Computed values

Compound; Symmetry; System; experiment; Functional; Remark; Result
BiSbO4; P21/c; -; -; PBEsol; -; hole effective mass (harmonic mean over directions) 1.222 m_0
Sc5AlN6; P4/mmm; -; -; PET-OMat-S+D3(BJ) (machine-learned potential); -; cell volume per atom 10.8 Å^3/atom
BaSb2; Cmmm; -; BaSb2 (P21/m): volume = 34.73 Å³/atom (293 K, diffraction); PET-OMat-S (machine-learned potential); -; cell volume per atom 36.6 Å^3/atom
Sn2GeSi7; Imm2; -; -; PET-MAD-S 1.6 (machine-learned potential); -; "Hill shear modulus 42.61 GPa; Hill Young's modulus EH 107.1 GPa; Poisson's ratio (Hill) 0.257; Vickers hardness predicted by an empirical model 6.434 GPa; longitudinal acoustic velocity (polycrystalline average) 5.970 km/s; shear sound speed (polycrystalline) 3.416 km/s"
beta-GaS; P63/mmc; -1.5% isotropic strain within the (0001) plane; -; PBE+D3(BJ); -; out-of-plane strain ε⊥ for the (0001) orientation 0.734 %
Bi2TiCrO8; I-4; -; -; PBE; doubtful; hole effective mass (harmonic mean over directions) 1.407 m_0
Li2O; Pn-3m; under an applied pressure of 2 GPa; Li2O (antifluorite, Fm-3m) at ambient pressure: highest zone-centre phonon = 520 cm⁻¹ (powder, Raman spectroscopy); PET-OMat-S (machine-learned potential); without LO-TO splitting; ω_max(Γ) 772 1/cm
rutile PdF2; -; -; -; HSE06; -; calculated electronic band gap 0.00 eV